Calculated properties

[r2SCAN+U] Fe2O3 in C2/c: incompressibility = 172 GPa; vs experiment: Fe2O3 (hematite, R-3c): bulk modulus 228 GPa (diamond-anvil XRD)
[r2SCAN+rVV10] F10Hf2K4O2 in C2/m, #12: incompressibility = 49 GPa
[r2SCAN+U] BaCu2O2 in I41/amd: incompressibility = 76 GPa
[r2SCAN+U] OTeTi in P2_13, #198: incompressibility = 119 GPa
[r2SCAN] FePd3 in I4/mmm, #139: incompressibility = 184 GPa; vs experiment: FePd3 (atomically ordered cubic (Cu3Au type), Pm-3m): bulk modulus 183 GPa (high-pressure powder neutron diffraction)
[r2SCAN+rVV10] ErOCl in R-3m: incompressibility = 46 GPa
[r2SCAN] GeK2Te4 in Pnma, #62: incompressibility = 15 GPa
[PBEsol] Be5Si3 in P3m1, #156: incompressibility = 76 GPa
[r2SCAN+U] MnFe2TiO6 in R-3: incompressibility = 189 GPa
[r2SCAN] Ag2Cr3Hf4O24Si3 in C2, #5: incompressibility = 83 GPa
[r2SCAN] Al7Li in Fm-3m, #225: incompressibility = 80 GPa
[r2SCAN+rVV10] Ta6Bi2O in P-4m2: incompressibility = 187 GPa
[r2SCAN] TiTa3C4 in Pm-3m: incompressibility = 323 GPa
[r2SCAN] Mg2SSe in I-42d, #122: incompressibility = 55 GPa
[r2SCAN] AsMn3N in P-4m2, #115: incompressibility = 93 GPa
[r2SCAN] As2BaO6 in P-31m, #162: incompressibility = 120 GPa